With DFT-PBE, we obtain for CoNiAl$_{2}$ in No. 123 a cell volume per atom of 11.9 Å3/atom. Calculations on W3MoSe8 in Imm2 (+1% biaxial strain in the (001) plane) with PBE+D3(BJ) yield a unit-cell parameter a of 3.313 Å, a unit cell dimension b of 25.79 Å, a cell length c of 5.668 Å, a mass density of 8.771 g/cc, a ⟨d$_{NN}$⟩ of 2.532 Å and a smallest first-neighbour distance of tungsten of 2.528 Å. As measured, GeO2 (P3221) has a volume of 13.53 Å³/atom (diffraction). Calculations on alpha-quartz GeO$_{2}$ with DFT (LDA) yield a cell volume per atom of 12.4 Å3/atom. Calculations on TiHf$_{2}$TaO$_{8}$ in No. 47 with AM05 (remark: doubtful) yield a N(E) within ~0.4 eV of E$_{F}$ of 0.309 states/eV per atom. With PET-OMAD-S (machine-learned potential), we obtain for Au$_{2}$InSnSb$_{2}$ in No. 160 (+0.75% axial strain in the [0001] direction) a cell volume per atom of 25.0 Å3/atom. Calculations on Sn$_{3}$Zr$_{3}$P$_{5}$N$_{3}$ in No. 174 with MACE-MPA-0 (machine-learned potential) (remark: without LO-TO splitting) yield a highest optical phonon frequency at Γ of 499 cm⁻¹. With DFT-PBE, we obtain for V$_{2}$Ni$_{21}$B$_{6}$ in No. 225 a cell volume per atom of 9.8 Å3/atom. With r2SCAN+D3(BJ), we obtain for Ga2AlPAs2 in P3m1 (remark: doubtful: it includes the strain energy of another functional's geometry) a formation energy of -0.53 eV atom⁻¹. Calculations on ordered Ba$_{0.5}$Sr$_{0.5}$RuO$_{3}$ in No. 225 with MACE-MPA-0 (machine-learned potential) (remark: without LO-TO splitting) yield a highest optical phonon frequency at Γ of 609 cm⁻¹. Calculations on ordered HfW$_{0.5}$Mo$_{1.5}$N$_{3}$ in No. 156 ((0001) plane strained biaxially by -0.75%) with SCAN yield a N(E) within ~0.4 eV of E$_{F}$ of 0.335 states/eV per atom. Calculations on ordered Ge$_{0.5}$Sn$_{0.5}$PbC in No. 156 with PET-OMat-S (machine-learned potential) (remark: doubtful: it includes the strain energy of another functional's geometry) yield a formation energy of 1.02 eV atom⁻¹. With DFT-PBEsol, we obtain for AgCuAl in No. 107 (pressure: 16 GPa) a cell volume per atom of 12.8 Å3/atom. Calculations on MnHg$_{2}$Pb$_{2}$ in No. 69 with TPSS yield a N(E) within ~0.2 eV of E$_{F}$ of 0.562 states/eV per atom, an electron spin polarization in an energy window around E$_{F}$ of -14.42 % and a maximum atom-resolved spin moment of 3.082 μ_B. Calculations on Li$_{2}$V$_{3}$NbO$_{8}$ in No. 166 with DFT-PBE yield a N(E) within ~0.4 eV of E$_{F}$ of 0.485 states/eV per atom and an electron spin polarization in an energy window around E$_{F}$ of 66.49 %. Calculations on MnFe$_{3}$ in No. 187 with MACE-MPA-0 (machine-learned potential) yield a formation energy of 0.04 eV atom⁻¹. Calculations on ordered InGa$_{0.5}$Al$_{0.5}$O$_{3}$ in No. 187 ((11$\bar{2}$0) plane strained biaxially by +2%) with MACE-MPA-0 (machine-learned potential) yield a ΔE vs. the undeformed cell of 7.377 meV atom⁻¹ and an avg. in-plane stress (+ = tension) of 5.079 GPa. Calculations on TiGeSi$_{2}$N$_{4}$O$_{2}$ in No. 1 (+2% axial strain in the [010] direction) with DFT-PBEsol yield a unit-cell parameter a of 5.052 Å, a unit cell dimension b of 5.600 Å, a cell length c of 5.482 Å, a mass density of 3.205 g/cc, a ⟨d$_{NN}$⟩ of 1.714 Å and a smallest first-neighbour distance of titanium of 1.820 Å. With WC, we obtain for Sr$_{2}$ScNbO$_{6}$ in No. 87 (+3% axial strain in the [100] direction) (remark: doubtful: the result may have an error that comes from the set-up or the analysis) an electron effective mass of 0.73 mₑ. Calculations on ordered Mg$_{0.25}$Zn$_{0.75}$O in No. 156 (+4.5% axial strain in the [0001] direction) with DFT-PBEsol yield a unit-cell parameter a of 3.207 Å, a cell length c of 10.83 Å, a mass density of 4.896 g/cc, a ⟨d$_{NN}$⟩ of 1.982 Å, a smallest first-neighbour distance of oxygen of 1.967 Å and a maximum first-shell O–neighbour separation r$_{max}$ of 2.008 Å. Calculations on In2GaP3 in P3m1 with DFT-r2SCAN yield a unit-cell parameter a of 4.069 Å, a cell length c of 20.02 Å, a mass density of 4.540 g/cc and a ⟨d$_{NN}$⟩ of 2.463 Å. With DFT-PBE, we obtain for Ba$_{2}$Si in No. 225 ((001) plane strained biaxially by +0.75%) a ΔE vs. the undeformed cell of 0.785 meV atom⁻¹ and an avg. in-plane stress (+ = tension) of 0.387 GPa. Calculations on NiCo$_{3}$Si$_{8}$ in No. 65 with DFT (LDA) yield a formation energy of -0.61 eV atom⁻¹. Calculations on ordered In$_{0.6}$Sc$_{0.4}$N in No. 166 with DFT-PBEsol yield a formation energy of -0.95 eV atom⁻¹. Calculations on an atomically thin sheet of VSe$_{2}$ (under an in-plane biaxial strain of -1%) with DFT-HSE06 yield a VBM depth below vacuum of 6.17 eV.